Computed values

Measurements on TlI (Cmcm) find a formation enthalpy of -123.8 kJ/mol (298 K). At the LAK level, CsCl-type TlI shows an E_f of -0.81 eV atom⁻¹.
In the lab, ScAu (Pm-3m) shows a = 3.37 Å (CsCl type, 298 K). According to r2SCANh, ScAu (Pm-3m) has a unit-cell parameter a of 3.382 Å.
Experimentally, YbS (Fm-3m) has a band gap of 1.0 eV (approximate value). According to mBJ, rock-salt YbS (single point on the r2SCAN geometry) has a calculated band-gap energy of 0.00 eV.
In experiments on NdGaO3 (Pnma), a = 5.498 Å (295 K, X-ray Bond method, on the paper's own axes). According to PBE, NdGaO3 (Pnma) has a unit-cell parameter a of 5.619 Å, a b of 7.802 Å and a c lattice constant of 5.470 Å.
Measurements on ZrN (Fm-3m) find a C44 of 138 GPa (295 K, neutron scattering). According to PBEsol, cubic ZrN has a stiffness matrix element C33 of 586 GPa, a stiffness matrix element C44 of 122 GPa and a stiffness matrix element C66 of 122 GPa.
Measurements on SnO2 (P42/mnm) find a = 4.737, c = 3.185 Å (tetragonal). According to MS2, tetragonal rutile SnO₂ has a unit-cell parameter a of 4.792 Å and a c lattice constant of 3.225 Å.
When InP (F-43m) is measured, the band gap is 1.35 eV (cubic (-43m)). At the HSE06+D3 level, zinc-blende InP (F4̄3m) shows a calculated Eg^dir of 1.59 eV.
Experiment gives NaCl (Fm-3m) a bulk modulus of 24 GPa (300 K). According to RPBE, B1 NaCl has a bulk elastic modulus of 20 GPa.
As measured, CsCl (Pm-3m) has a C44 of 8 GPa (CsCl structure, single crystal, 298 K, adiabatic, ultrasonic). At the PBE0 level, α-CsCl shows a stiffness matrix element C33 of 34.6 GPa, a stiffness matrix element C44 of 6.1 GPa and a stiffness matrix element C66 of 6.1 GPa.
In experiments on Na2Mg(CO3)2 (R-3), the bulk modulus is 71.1 GPa (single crystal, synchrotron single-crystal XRD in a diamond-anvil cell to 13.7 GPa). At the revPBE, Reuss's bound, as under hydrostatic pressure level, eitelite Na₂Mg(CO₃)₂ shows a bulk elastic modulus of 44 GPa.
Experiment gives InSb (F-43m) a bulk modulus of 46.6 GPa (293 K). At the r2SCAN+rVV10 level, zinc-blende InSb (F4̄3m) shows a bulk elastic modulus of 46 GPa.
Experiment gives HfTe2 (P-3m1) a = 3.949, c = 6.651 Å (octahedral coordination). At the r2SCAN0 level, 1T-HfTe2 (P-3m1) shows a unit-cell parameter a of 4.014 Å and a c lattice constant of 7.015 Å.
At the r2SCAN-L level, CdI2-type MgI2 (P-3m1) shows a calculated band-gap energy of 4.03 eV.
At the revPBE level, matlockite-type BiOI (remark: it relaxed far from the starting structure; the highest of several in any direction) shows a long-wavelength LO phonon frequency ωLO of 455 cm^-1.
According to r2SCAN+D3, BaZnF₄ (Cmc2₁) has a bulk elastic modulus of 62 GPa.
Measurements on CsSc(SeO3)2 (Pnma) find a volume of 17.12 Å³/atom (298 K, diffraction). At the HSE06 level, CsSc(SeO₃)₂ (Pnma) shows a mean atomic volume of 17.9 A^3/atom.